{"compound": "scandium tantalate", "space_group": "I-4m2, No. 119", "method": "DFT-PBE", "mean atomic volume [Å3/atom]": 13.3}
{"compound": "Re13FeB6", "space_group": "P3m1, No. 156", "method": "DFT-PBE", "formation energy per atom [eV atom⁻¹]": -0.22}
{"compound": "rocksalt niobium carbide", "space_group": "Fm-3m, No. 225", "system": "lattice fixed to that of NbN", "method": "DFT-PBE", "density of states within about 0.2 eV of the Fermi energy [states/eV per atom]": 0.350, "⟨v_F⟩ [10⁵ m/s]": 8.392, "G_Hill [GPa]": 236.3, "E_VRH [GPa]": 582.4, "elastic tensor component C11 [GPa]": 800.1, "elastic tensor component C12 [GPa]": 143.5, "experimental value": "unstrained NbC (Fm-3m): Young's modulus 580 GPa; unstrained NbC (cubic, Fm-3m): shear modulus 200 GPa (293 K); unstrained NbC (rock salt, Fm-3m): C11 620 GPa (single crystal), C12 200 GPa (single crystal)"}
{"compound": "SiO2", "space_group": "Ima2", "system": "+1.5% biaxial strain in the (100) plane", "method": "DFT-r2SCAN", "mean atomic volume [Å3/atom]": 18.1, "experimental value": "unstrained SiO2 (P3121): volume 12.58 Å³/atom (diffraction)"}